Task: estimate the PBE0@PBE result for a neutral Ca vacancy in SrCaAsI in Pmm2 (32-atom cell).
Answer: calculated widest gap near the Fermi level 2.151 eV and calculated gap between filled and empty levels 2.151 eV

Q: What does HSE give for a neutral F(i) center in Cd2HgS2Se in P3m1, #156 (calculated in a cell of 24 atoms)?
A: The calculated widest gap near the Fermi level is 1.152 eV and the calculated gap between filled and empty levels is 0.000 eV.

Task: estimate the GGA-PBE result for a neutral Va(K) center in KAgGeF6 in F-43m, #216 (calculated in a cell of 36 atoms).
Answer: calculated widest gap near the Fermi level 2.815 eV and calculated gap between filled and empty levels 0.000 eV

Task: estimate the HSEsol result for Zn6S5Te in Cm, #8.
Answer: calculated widest gap near the Fermi level 1.686 eV and calculated gap between filled and empty levels 1.686 eV

Q: What does r²SCAN give for a neutral Va(C) center in SrC2-II (calculated in a cell of 24 atoms)?
A: The calculated widest gap near the Fermi level is 0.675 eV and the calculated gap between filled and empty levels is 0.514 eV.

Q: What does r²SCAN give for Cs2AgInBr3Cl3 in Fmm2?
A: The calculated widest gap near the Fermi level is 1.096 eV and the calculated gap between filled and empty levels is 1.096 eV.

Task: estimate the HSE result for Fe substituting for Si (6-fold site) in γ-Si3N4 in Fd-3m (16.7% Fe).
Answer: calculated widest gap near the Fermi level 2.247 eV, calculated gap between filled and empty levels 2.247 eV, net spin moment of the cell 2 μB and largest spin moment on one atom 1.868 μB
In experiments on undoped Si3N4 (γ, spinel, Fd-3m), the band gap is 5.05 eV (direct).

Task: estimate the GGA-PBE result for a neutral Va(O) center (next to 2 Al) in Pb2AlNbO6 in P4/mmm, #123 (calculated in a cell of 30 atoms).
Answer: calculated widest gap near the Fermi level 1.253 eV and calculated gap between filled and empty levels 0.000 eV

Task: estimate the PBE0 result for a neutral Ga(Al) center (site 3 of 4) in ordered Ga0.2Al0.8P in Cm, #8 (calculated in a cell of 30 atoms).
Answer: calculated widest gap near the Fermi level 3.010 eV and calculated gap between filled and empty levels 3.010 eV

Q: What does GGA-PBEsol give for a Cd(Al) center (site 2 of 2) in In3Al2PAs4 in Cm, #8 (1 of 6 replaced)?
A: The calculated widest gap near the Fermi level is 0.400 eV and the calculated gap between filled and empty levels is 0.000 eV.

Task: estimate the HSE06@PBE result for a neutral Va(S) center (site 5 of 6) in ordered Cd0.5Hg0.5S in P3m1, #156 (calculated in a cell of 36 atoms).
Answer: calculated widest gap near the Fermi level 1.287 eV and calculated gap between filled and empty levels 1.287 eV

Q: What does GGA-PBEsol give for ordered Si0.5Ge0.5 in I-4m2, #119 (-0.8% biaxial strain in the (001) plane)?
A: The calculated widest gap near the Fermi level is 0.327 eV and the calculated gap between filled and empty levels is 0.327 eV.
As measured, Si0.5Ge0.5 (alloy, amorphous) has an optical gap of 1.45 eV (film, hydrogenated a-Si,Ge:H, about 50 at.% Ge, glow discharge, Tauc plot).

Task: estimate the GGA-PBEsol result for a Cl(O) center in CsAgO in I4/mmm, #139 (1 of 12 replaced).
Answer: calculated widest gap near the Fermi level 1.344 eV and calculated gap between filled and empty levels 0.000 eV

Task: estimate the HSE result for a Ga(Zn) center (site 2 of 2) in Mg2Zn2S3Se in Cm, #8 ((10-10) biaxial strain ε_∥ = +1.6% (ordered-cell indexing), 12.5% Ga).
Answer: calculated widest gap near the Fermi level 1.819 eV and calculated gap between filled and empty levels 0.000 eV

Q: What does r²SCAN give for a neutral Li(i) center in ZrO2 in P42/nmc, #137 (calculated in a cell of 48 atoms)?
A: The calculated widest gap near the Fermi level is 4.515 eV and the calculated gap between filled and empty levels is 0.000 eV.
Experimentally, undoped ZrO2 (tetragonal, P42/nmc) has a band gap of 5.8 eV.

Task: estimate the PBE0 result for Ba4Ti2PtO10 in Cmce, #64.
Answer: calculated widest gap near the Fermi level 4.479 eV and calculated gap between filled and empty levels 4.479 eV

Q: What does r²SCAN give for Ga2AlN3 in Cm, #8?
A: The calculated widest gap near the Fermi level is 2.841 eV and the calculated gap between filled and empty levels is 2.841 eV.
Experimentally, Ga2AlN3 (alloy, P63mc) has a band gap of 4.09 eV (film, photoluminescence peak).

Q: What does GFN1-xTB (tight binding) give for a P(Se) center (next to 3 W) in ordered W0.5Mo0.5Se2 in P-6m2, #187 (1 of 16 replaced) (remark: doubtful: it relaxed to a cell whose proportions differ from the given one's by over 8%)?
A: The calculated widest gap near the Fermi level is 0.462 eV and the calculated gap between filled and empty levels is 0.000 eV.
Experiment gives W0.5Mo0.5Se2 (monolayer, P63/mmc) an optical gap of 1.65 eV (monolayer, 12 K, photoluminescence).

Q: What does PBE0@PBE give for InGa2Al3N6 in Cm?
A: The calculated widest gap near the Fermi level is 3.858 eV and the calculated gap between filled and empty levels is 3.858 eV.

Q: What does RPBE give for Ca substituting for Na (11-fold site) in hexagonal Na3Sb in P63/mmc (1 in 18)?
A: The calculated widest gap near the Fermi level is 0.430 eV and the calculated gap between filled and empty levels is 0.000 eV.
Experimentally, Na3Sb (hexagonal, Na3As type, P63/mmc) has a band gap of 1.1 eV (n-type).

Task: estimate the r2SCAN+rVV10 result for an I(Se) center (next to 3 Cd and 1 Mg) in ordered Mg0.5Cd0.5Se in P3m1, #156 (1 of 18 replaced).
Answer: calculated widest gap near the Fermi level 1.885 eV and calculated gap between filled and empty levels 0.000 eV

Q: What does PW91 give for Sn3GeO8 in Immm?
A: The calculated widest gap near the Fermi level is 1.294 eV and the calculated gap between filled and empty levels is 1.294 eV.

Q: What does GGA-PBEsol give for antifluorite K2Se in Fm-3m?
A: The calculated widest gap near the Fermi level is 2.341 eV and the calculated gap between filled and empty levels is 2.341 eV.

Q: What does r2SCAN0 give for a neutral Pb-on-Sr antisite in Sr2PbO4 in Pbam (28-atom cell)?
A: The calculated widest gap near the Fermi level is 2.945 eV and the calculated gap between filled and empty levels is 2.945 eV.
Measurements on undoped Sr2PbO4 (orthorhombic Pbam) find a band gap of 1.75 eV (powder, 300 K, UV-Vis diffuse reflectance).

Task: estimate the r2SCAN+rVV10 result for Ge2Sc2SeTe4 in Cm.
Answer: calculated widest gap near the Fermi level 0.755 eV and calculated gap between filled and empty levels 0.755 eV

Task: estimate the TASK result for Ga4C3 in R-3m.
Answer: calculated widest gap near the Fermi level 0.809 eV and calculated gap between filled and empty levels 0.809 eV

Task: estimate the PBE0@PBE result for Ga4TeSe2S in P3m1, #156.
Answer: calculated widest gap near the Fermi level 1.930 eV and calculated gap between filled and empty levels 1.930 eV

Task: estimate the GGA-PBEsol result for InGaAl2O6 in R3, #146.
Answer: calculated widest gap near the Fermi level 3.087 eV and calculated gap between filled and empty levels 3.087 eV

Q: What does r²SCAN give for MoRe2Se4 in P1, #1?
A: The calculated widest gap near the Fermi level is 1.240 eV and the calculated gap between filled and empty levels is 1.240 eV.

Task: estimate the HSE06@PBE result for a neutral Ge vacancy in Ge2N2O in Cm (30-atom cell) (remark: doubtful).
Answer: calculated widest gap near the Fermi level 1.763 eV

Q: What does GGA-PBEsol give for InAlSb2 in Cm?
A: The calculated widest gap near the Fermi level is 0.488 eV and the calculated gap between filled and empty levels is 0.488 eV.

Task: estimate the HSE06@PBE result for a neutral Se-on-S antisite (site 4 of 4) in In8TeSeS6 in Cm (32-atom cell).
Answer: calculated widest gap near the Fermi level 1.751 eV and calculated gap between filled and empty levels 1.751 eV